First-principles data

## InAgOTe (P3m1)
MACE-MPA-0 (machine-learned potential) results
remark: doubtful: it relaxed to a cell whose proportions differ from the given one's by over 8%
volume: 22.4 Å³ per atom

## HfZrC2 (P4/mmm)
r2SCAN results
volume: 12.8 Å³ per atom

## ZrSn3Te8 (R-3m)
PBEsol results
volume: 31.0 Å³ per atom

## rhombohedral BaHgTe2 (R-3m)
WC results
volume: 34.5 Å³ per atom

## orthorhombic Mo2FeB2 (Pmc21)
PBE results
volume: 10.5 Å³ per atom
experiment: Mo2FeB2 (P4/mbm): volume = 10.60 Å³/atom (diffraction)

## ScIn2AlO6 (R3)
PBE results
volume: 11.7 Å³ per atom

## monoclinic Co2CrVO6 (C2)
PBE+U results
volume: 10.2 Å³ per atom

## Fe7Co (Cmmm)
PBE results
volume: 11.5 Å³ per atom

## rhombohedral In6O (R-3m)
MACE-MPA-0 (machine-learned potential) results
volume: 32.7 Å³ per atom

## GaAlNAs (P3m1), -1.6% biaxial strain in the (0001) plane
PBEsol results
volume: 16.1 Å³ per atom

## wurtzite CuI (P63mc)
AM05 results
volume: 26.4 Å³ per atom
experiment: volume = 28.51 Å³/atom (diffraction)

## 1T-HfSe2 (P-3m1), +0.75% biaxial strain in the (0001) plane
r²SCAN+rVV10 results
volume: 25.5 Å³ per atom

## Cd5BeSe6 (P-3m1)
PBEsol results
volume: 20.9 Å³ per atom

## orthorhombic AgTlS (Pnma)
MACE-MPA-0 (machine-learned potential) results
volume: 25.7 Å³ per atom

## cubic LiCaBi (F-43m)
PBEsol results
volume: 30.6 Å³ per atom

## cubic Co2SiO4 (Fd-3m), ferromagnetically ordered
PBE results
volume: 9.7 Å³ per atom
experiment: Co2SiO4 (Pnma): volume = 10.51 Å³/atom (55 K, diffraction)